First-principles data

crystal	symmetry	method	volume [Å³ per atom]	lab value
Ir1 S4 Th6	Cmcm	r²SCAN	25.3	-
C11b niobium disilicide	I4/mmm	r²SCAN	14.7	NbSi2 (P6222): volume 14.60 Å³/atom (diffraction)
B3 K1 S5	C2	r²SCAN	21.1	-
Bi1 La1 O10 Tc2	P1	r²SCAN	15.7	-
Au2 Cu1 Zn3	P4/mmm	r²SCAN	14.6	-
ordered Hf0.5Ti0.5O2	Pbcn	r²SCAN	11.4	-
Al2 Cu1 Ga2	I4/mmm	vdW-DF-cx	15.4	-
HfOCl2	Immm	r2SCAN+rVV10	21.5	-
Se4 Zr3	Cmmm	r²SCAN	22.4	-
tellurium dioxide	P3_221	r²SCAN	18.6	TeO2 (P41212): volume 14.66 Å³/atom (diffraction)
Cr16 O25	P-3	r2SCAN+U	10.7	-
K3 P1 Sr2	R-3m	r²SCAN	57.0	-